bismuth scandium oxide BiScO3 in R3c | HSE06 hybrid DFT | calculated least direct gap 4.36 eV
FeBi2 intermetallic in Pnnm | r2SCAN meta-GGA | density 10.39 g/cm³ | energy above competing phases 310 meV/atom | cohesive energy 2.77 eV/atom | states at Fermi level 0.43 per eV per atom
RbCu2TaSe4 in Ama2 | DD-r²SCANH with spin-orbit coupling | excess of the least direct gap over the band gap by DD-r2SCANH 0.01 eV
potassium lithium selenide KLiSe in P4/nmm, temperature: 300 | Boltzmann equation in PET-MAD (on a structure that the potential relaxed and DFT didn't) | mean lattice thermal conductivity at 300 K by the Boltzmann equation in a learned potential 3.60 W/(m K) | lattice thermal conductivity in its best direction at 300 K by the Boltzmann equation in a learned potential 4.30 W/(m K) | lattice thermal conductivity in its worst direction at 300 K by the Boltzmann equation in a learned potential 2.20 W/(m K) | ratio of the best direction's lattice thermal conductivity to the worst's at 300 K by the Boltzmann equation in a learned potential 1.96 | mean lattice thermal conductivity with one isotope of each element at 300 K by the Boltzmann equation in a learned potential 3.80 W/(m K) | mean width of the phonons, as a share of their frequency, at 300 K by the Boltzmann equation in a learned potential 2.2 %
K3BiF6 in Fm-3m | r2SCAN meta-GGA (remark: without LO-TO splitting) | highest zone-center phonon frequency 490 cm⁻¹
double perovskite Ba2YSbO6 in Fm-3m | r2SCAN meta-GGA (remark: without LO-TO splitting) | highest zone-center phonon frequency 760 cm⁻¹
potassium beryllium phosphide K4BeP2 in R-3m | Boltzmann equation in r²SCAN+rVV10 | mean lattice thermal conductivity in r2SCAN with dispersion forces at 300 K 1.67 W/(m K)
strontium yttrium bismuth oxide Sr2YBiO6 in Fm-3m | r2SCAN meta-GGA | electronic permittivity 4.02 | lowest optical vibration at Γ -191 cm⁻¹ | highest vibration at Γ, with the longitudinal shift 771 cm⁻¹
thallium lanthanum telluride TlLaTe2 in R-3m | G₀W₀@r²SCAN (with r²SCAN's spin-orbit coupling added) | calculated least direct gap by G0W0 with spin-orbit coupling 2.36 eV | calculated excess of the least direct gap over the band gap by G0W0 with spin-orbit coupling 0.75 eV
strontium aluminum niobium oxide Sr2AlNbO6 in Fm-3m | r2SCAN meta-GGA | formation energy -3.3 eV per atom
Cs2GeF6 in Fm-3m | r2SCAN meta-GGA | electronic permittivity 2.02 | lowest optical vibration at Γ 64 cm⁻¹ | highest vibration at Γ, with the longitudinal shift 618 cm⁻¹
half-Heusler ZrRhSb (1 0 0) | r²SCAN+rVV10 | surface energy 2.0 J/m²
Ba2ScSbO6 in Fm-3m | r2SCAN meta-GGA | density 6.42 g/cm³ | energy above competing phases -126 meV/atom | cohesive energy 5.72 eV/atom [expt.: Ba2ScSbO6 (tetragonal): density 6.54 g/cm³]
potassium magnesium arsenide KMgAs in P6_3/mmc | r²SCAN+rVV10 | shear modulus 21 GPa | Young's modulus 51 GPa
A15 Cr3Ge | r2SCAN meta-GGA | formation energy 0.0 eV per atom
Th2CN in R-3m | linear response in PBEsol | electron-phonon coupling λ 0.52
TiIn intermetallic in P4/mmm | linear response in PBEsol | electron-phonon coupling λ 0.25
magnesium zirconium fluoride MgZrF6 in Fm-3m | r2SCAN meta-GGA (remark: without LO-TO splitting) | highest zone-center phonon frequency 656 cm⁻¹
lutetium platinum silicide LuPt2Si in Pnma, (2 1 1) surface | r2SCAN meta-GGA | work function 4.4 eV
sodium lutetium oxide NaLuO2 in R-3m | r2SCAN meta-GGA | hole mass in the heaviest direction 11.34 mₑ | density-of-states mass of the holes 4.24 mₑ | holes' distance to the next band at their edge 0.00 eV | holes' least distance to the next band, among the states near their edge 0.00 eV
Ni3Sn-type Mg3Cd | r2SCAN meta-GGA | volume 21 Å³ per atom
potassium zinc arsenide KZnAs in P6_3/mmc | r²SCAN, of the electrons alone, at long wavelengths | birefringence 1.122 | refractive index 2.876
Ti2SnC MAX phase in P63/mmc | r2SCAN meta-GGA | net magnetic moment 0.0 μB per atom
thallium cadmium tin selenide Tl2CdSnSe4 in I-42m, start: r²SCAN | G₀W₀@r²SCAN | least direct gap by G0W0 from r2SCAN 1.54 eV | excess of the least direct gap over the band gap by G0W0 from r2SCAN 0.00 eV [expt.: band gap 1.39 eV (optical)]